First-principles data

crystal  space group  case  theory  remark  result  measured
hexagonal O4 Ta1 W1  P$\bar{6}$m2  +1.5% biaxial strain in the (0001) plane, other dimensions held  PBEsol  -  N(E) within ~0.2 eV of E$_{F}$ 0.478 states/eV per atom  -
tetragonal Mn3 Se2  P4mm  -  PBEsol  -  N(E) within ~0.2 eV of E$_{F}$ 0.755 states/eV per atom; degree of spin polarisation around E$_{F}$ -30.02 %; largest on-site spin moment 2.489 μ_B  -
tetragonal Ag1 In4  I4/mmm  -  r2SCAN  -  N(E) within ~0.2 eV of E$_{F}$ 0.349 states/eV per atom  -
monoclinic Hf1 O6 Ru1 Sn2  C2/m  -  LAK  -  N(E) within ~0.2 eV of E$_{F}$ 0.165 states/eV per atom; degree of spin polarisation around E$_{F}$ -99.27 %; largest on-site spin moment 1.400 μ_B  -
tetragonal O6 Sm2 V1 Zn1  P4/mmm  -  PBEsol  doubtful  N(E) within ~0.2 eV of E$_{F}$ 1.647 states/eV per atom  -
hexagonal Ge1 Pd4 Si1  P$\bar{6}$m2  -  PBEsol  -  N(E) within ~0.2 eV of E$_{F}$ 0.481 states/eV per atom  -
cubic Mo1 Ni1 Se6 Sr2  Fm$\bar{3}$m  -  LDA  -  N(E) within ~0.2 eV of E$_{F}$ 0.890 states/eV per atom; degree of spin polarisation around E$_{F}$ 10.52 %; largest on-site spin moment 0.568 μ_B  -
fcc aluminum  -  -  r2SCAN  -  N(E) within ~0.2 eV of E$_{F}$ 0.349 states/eV per atom; average Fermi velocity 15.43 10⁵ m/s; arithmetic mean of the Voigt and Reuss shear moduli 44.89 GPa; aggregate Young's modulus Y (VRH) 115.8 GPa; C11 143.8 GPa; C12 65.94 GPa  shear modulus 26 GPa (typical value), Young's modulus 69 GPa (293 K), C11 106.8 GPa (single crystal, 298 K, adiabatic), C12 63 GPa (cubic, single crystal, 298 K)
hexagonal GeS$_{2}$ (germanium disulfide)  P6$_{3}$/mmc  -  PBE+D3(BJ)  -  N(E) within ~0.2 eV of E$_{F}$ 0.366 states/eV per atom; structural energy difference relative to the I$\bar{4}$2d form 377.5 meV/atom  -
orthorhombic Fe1 Mn5 Sn2  Amm2  at 10 GPa  PBE  -  N(E) within ~0.2 eV of E$_{F}$ 0.710 states/eV per atom; degree of spin polarisation around E$_{F}$ 19.92 %; largest on-site spin moment 1.605 μ_B  -
rocksalt erbium antimonide  -  +2% biaxial strain in the (111) plane, other dimensions held  LDA  -  N(E) within ~0.2 eV of E$_{F}$ 8.454 states/eV per atom; average Fermi velocity 0.425 10⁵ m/s; degree of spin polarisation around E$_{F}$ -94.26 %; largest on-site spin moment 2.508 μ_B  unstrained ErSb (Fm-3m): ordered moment 7 μB (powder, for Er, neutron diffraction)
TiS2  P-3m1  -1.5% biaxial strain in the (0001) plane  GFN1-xTB (tight binding)  doubtful: it relaxed to a cell whose proportions differ from the given one's by over 8%  N(E) within ~0.2 eV of E$_{F}$ 0.310 states/eV per atom; average Fermi velocity 1.037 10⁵ m/s; E$_{strain}$ 2.842 meV/atom; ⟨σ$_{∥}$⟩ (tension positive) -1.980 GPa  -
Ge9Sn  R3m  -  PBEsol  doubtful  N(E) within ~0.2 eV of E$_{F}$ 0.047 states/eV per atom  -
CuFeCl4  -  sheet, +0.5% biaxial strain in its plane  PBE  -  N(E) within ~0.2 eV of E$_{F}$ 0.579 states/eV per atom; degree of spin polarisation around E$_{F}$ -97.43 %; largest on-site spin moment 3.803 μ_B; E$_{strain}$ 0.264 meV/atom; mean in-plane 2D stress (positive = tensile) 0.228 N/m  -
Na2BaNBr  P4/mmm  -  PW91+SOC  -  N(E) within ~0.2 eV of E$_{F}$ 0.317 states/eV per atom  -
orthorhombic Cu1 Ir1  Cmmm  on the lattice of CoCu  LDA  -  N(E) within ~0.2 eV of E$_{F}$ 0.771 states/eV per atom; average Fermi velocity 4.868 10⁵ m/s  -
B2 ruthenium aluminide  Pm$\bar{3}$m  +1.6% uniaxial strain along [001]  PBE  -  N(E) within ~0.2 eV of E$_{F}$ 0.812 states/eV per atom; average Fermi velocity 5.445 10⁵ m/s; E$_{strain}$ 2.438 meV/atom; uniaxial stress (tension positive) 3.530 GPa  -
trigonal Al1 In2 Sb3  P$\bar{3}$m1  -  PBEsol  -  N(E) within ~0.2 eV of E$_{F}$ 0.577 states/eV per atom  -
monoclinic Ni1 Pd2 Pt1 Si4  Pm  +2% biaxial strain in the (010) plane, other dimensions held  BLYP  -  N(E) within ~0.2 eV of E$_{F}$ 0.286 states/eV per atom  -
trigonal C4 Si3 V1  P3m1  -  r2SCAN  -  N(E) within ~0.2 eV of E$_{F}$ 0.167 states/eV per atom; degree of spin polarisation around E$_{F}$ 18.88 %; largest on-site spin moment 0.775 μ_B  -
Ca2BiNbO6  P4/mmm  -  PBE  -  N(E) within ~0.2 eV of E$_{F}$ 0.137 states/eV per atom  -
beta-manganese monoboride  -  -  PBEsol  -  N(E) within ~0.2 eV of E$_{F}$ 0.605 states/eV per atom; degree of spin polarisation around E$_{F}$ 29.24 %; largest on-site spin moment 1.783 μ_B  -
cubic In1 Pd1  Pm$\bar{3}$m  -1% uniaxial strain along [001]  PBEsol  -  N(E) within ~0.2 eV of E$_{F}$ 0.352 states/eV per atom; average Fermi velocity 10.34 10⁵ m/s; E$_{strain}$ 0.294 meV/atom; uniaxial stress (tension positive) -0.475 GPa  -
MgCu2-type ZrV$_{2}$  -  -  PBE+rVV10L  -  N(E) within ~0.2 eV of E$_{F}$ 2.088 states/eV per atom  -
trigonal Ge1 Ir2 Pd2 Si1  P3m1  -  WC  -  N(E) within ~0.2 eV of E$_{F}$ 0.538 states/eV per atom  -
Sn4SiC3  P3m1  -  PBE  -  N(E) within ~0.2 eV of E$_{F}$ 0.326 states/eV per atom  -
tetragonal S1 Se1 Zn2  P4/mmm  -  AM05  -  N(E) within ~0.2 eV of E$_{F}$ 0.210 states/eV per atom  -
trigonal Sb2 Sr1 Zn2  P$\bar{3}$m1  on the lattice of CaZn2Sb2  PBEsol  doubtful  N(E) within ~0.2 eV of E$_{F}$ 0.032 states/eV per atom  -
tetragonal Al2 Nb1 Ni1  I$\bar{4}$m2  +2% uniaxial strain along [100], other dimensions held  PBEsol  -  N(E) within ~0.2 eV of E$_{F}$ 0.874 states/eV per atom; average Fermi velocity 2.861 10⁵ m/s  -
cubic YAs (yttrium arsenide)  Fm$\bar{3}$m  on the lattice of YSb  LDA  -  N(E) within ~0.2 eV of E$_{F}$ 0.096 states/eV per atom  -
SrZrNi4P4  C2/m  -1.5% biaxial strain in the (100) plane  r2SCAN  -  N(E) within ~0.2 eV of E$_{F}$ 0.298 states/eV per atom  -
orthorhombic C1 N3 Ti4  Cmmm  +1% biaxial strain in the (100) plane  PBE  -  N(E) within ~0.2 eV of E$_{F}$ 0.383 states/eV per atom; E$_{strain}$ 3.413 meV/atom; ⟨σ$_{∥}$⟩ (tension positive) 5.637 GPa  -